Calculated properties

TASK run on Mg2PbSiPAs3 [P1] finished: hole effective mass mh* harmonically averaged over directions = 0.323 mₑ
DFT (PBEsol) run on Nb2Pt [#140] finished: average volume per atom = 17 A^3/atom
r2SCAN meta-GGA run on InAl3P3Sb [#156], using the InGa3P3Sb cell parameters finished: mean NN distance = 2.430 angstrom, mean bond length between the Al site and its 4 nearest neighbours = 2.478 angstrom
SCAN run on rhombohedral KNbO3 finished: calculated Eg (direct) = 4.008 eV
r2SCAN meta-GGA run on HfRuAl2 [#216] finished: bulk modulus K = 168 GPa
r2SCAN meta-GGA run on InGa4Sb5 [#160], at a pressure of 4.5 GPa finished: average volume per atom = 28 A^3/atom
r2SCAN meta-GGA run on Cu4Zn2Si2Se5S3 [#1] (remark: doubtful) finished: direction-averaged optical dielectric constant = 7.435, isotropically averaged refractive index n(λ → ∞) = 2.727
AM05 run on D022 TaPt3 [I4/mmm] finished: average volume per atom = 15 A^3/atom [measured: TaPt3 (Pmmn): volume = 15.39 Å³/atom (diffraction)]
r2SCAN meta-GGA run on SiTe2 [#122], -1.6% [001] uniaxial strain finished: ΔE vs. the undeformed cell = 0.336 meV atom⁻¹, tension-positive uniaxial stress = -0.197 GPa
rev-vdW-DF2 run on V3CuAg [#63] (remark: doubtful: it includes the strain energy of another functional's geometry) finished: heat of formation = 0.1 eV per atom
r2SCAN meta-GGA run on SnSi2 [#119], +2% equibiaxial strain in (001) finished: relative change in the (001) interplanar spacing = -1.617 %
HSE06 hybrid DFT run on Mg2LaNbO6 [#87] finished: theoretical density = 4.548 g/cm^3, mean NN distance = 2.072 angstrom, a-axis lattice constant = 5.795 angstrom, length of lattice vector c = 8.185 angstrom, mean bond length between the Mg site and its 8 nearest neighbours = 2.651 angstrom